| formula | space group | case | functional | remark | result | lab value |
|---|---|---|---|---|---|---|
| ZnY2Si2 | Immm, orthorhombic | - | HSE06 | without LO-TO splitting | top optical phonon 375 cm-1 | - |
| Hf2V3Cu | R-3m | - | HSE06 | - | computed band gap 0.0 eV | - |
| Ga2Pt3NiCa4 | Cm, monoclinic | - | r²SCAN | - | density of states within about 0.4 eV of the Fermi level 0.442 states/eV per atom; highest zone-centre vibration of the computed cell 240.2 cm⁻¹; energy of mixing from Ca2Ni2Ga and Ca2Pt2Ga in the Immm structure -7.121 meV/atom | - |
| TlAgSe2 | R-3m, rhombohedral | +1.2% equibiaxial strain in (11-20) | PBEsol | - | volume 23 Å³/atom | unstrained TlAgSe2 (P-31m): volume = 28.01 Å³/atom (diffraction) |
| GaLuCsF7 | Amm2, orthorhombic | - | SevenNet-0 (machine-learned potential) | without LO-TO splitting | top optical phonon 542 cm-1 | - |
| wurtzite GaAs | P63mc | -0.5% biaxial strain in the (11-20) plane | PBEsol | without LO-TO splitting | top optical phonon 267 cm-1 | GaAs (P63mc): highest zone-centre phonon = 267 cm⁻¹ (nanostructure, Raman scattering at room temperature) |
| MnGa | P213 | at 10 GPa | r²SCAN | without LO-TO splitting | top optical phonon 293 cm-1 | - |
| BiTeF | P3m1, trigonal | [11-20] axis strained uniaxially by +0.8% | HSE06+D3 | without LO-TO splitting | top optical phonon 173 cm-1 | - |
| AlGa4TlP6 | P3m1, trigonal | - | HSE06 | - | computed band gap 1.5 eV | - |
| Ga2Ti2La | I4/mmm, tetragonal | - | LAK | - | density of states within about 0.2 eV of the Fermi level 0.746 states/eV per atom; spin polarisation near the Fermi level 8.38 %; largest spin moment on one atom 0.866 μB | - |
| CdCu2SiSSe3 | Cm, monoclinic | - | HSE06 | - | mean distance from Se to its 4 nearest neighbours 2.463 Å | - |
| Ti2N2O | I4/mmm | - | HSE06 | - | computed band gap 1.7 eV | - |
| AlAg2Cu | I4/mmm, tetragonal | - | LDA | - | energy of formation -0.1 eV/atom | - |
| Ga2Zn2Ba2Sr | R-3m, rhombohedral | - | HSE06 | - | computed band gap 0.0 eV | - |
| ordered ZnS0.4Se0.6 | Imm2, orthorhombic | [010] axis strained uniaxially by +2.4% | r²SCAN+D3(BJ)-ATM+SOC | - | computed smallest direct gap 1.946 eV | ZnS0.4Se0.6 (alloy, F-43m): band gap = 2.83 eV (film, optical transmittance) |
| In2Ga2BAs5 | I-4m2 | +4.5% uniaxial strain along [110] | HISS | - | computed band gap 0.7 eV | - |
| Al3PSb2 | Pmm2, orthorhombic | with the lattice vectors of Ga3PSb2 | HSE06 | - | computed band gap 1.0 eV | - |
| RbSbO2 | C2/c, monoclinic | - | PBEsol | - | energy of formation -1.6 eV/atom | - |
| potassium iodate | Pmn2_1, orthorhombic | - | PBE0-1/3+SOC | - | computed smallest direct gap 5.123 eV | KIO3 (P1): optical gap = 4.02 eV (single crystal, 298 K, optical absorption edge) |
| AlGa3NAs3 | Pm | - | r²SCAN | - | volume 19 Å³/atom | - |
| ferric oxide | R-3c, rhombohedral | - | r²SCAN+SOC | doubtful: the result may owe much to the strain of another method's geometry | net moment 1.6 μB/atom | saturation moment per atom = 0.002 μB (α (hematite), in a saturating field, along perpendicular to [111], weak ferromagnetic moment of canted antiferromagnet) |
| TlSiS3 | P-31m | +0.5% biaxial strain in the (0001) plane | r²SCAN+D4 | - | volume 23 Å³/atom | - |
| TiRu4Zn2Ge | P4/mmm | - | PET-OMat-S (machine-learned potential) | - | energy of formation -0.2 eV/atom | - |
| AsAt3 | R-3, rhombohedral | - | r²SCAN+rVV10 | - | computed smallest direct gap 1.753 eV | - |
| InLa2SbTe6 | Cm, monoclinic | - | optB86b-vdW | doubtful: it includes the strain energy of another functional's geometry | energy of formation -0.8 eV/atom | - |
| BaPdNiGa | R3m | - | HSE06 | - | energy of formation -0.5 eV/atom | - |
| Na2AlGaS4 | I-4 | - | OFR2 | - | energy of formation -1.2 eV/atom | - |
| La2IrAg | P21/m | - | PBEsol | - | bulk modulus 63 GPa | - |
| PdCs2F3Cl | Amm2, orthorhombic | - | r²SCAN+D3(BJ)-ATM | - | energy of formation -2.2 eV/atom | - |
| L21 GaMnCo2 | - | [111] axis strained uniaxially by +1.5% | LAK | - | computed band gap 0.0 eV | unstrained GaMnCo2 (Fm-3m): band gap = 0 eV (a metal, no gap) |
| ordered TiIn0.5Al0.5 | P4/mmm, tetragonal | - | r²SCAN | - | volume 17 Å³/atom | - |
| Nb2HfSc3P6 | C2/m, monoclinic | - | PET-OMAD-S (machine-learned potential) | - | energy of formation -1.3 eV/atom | - |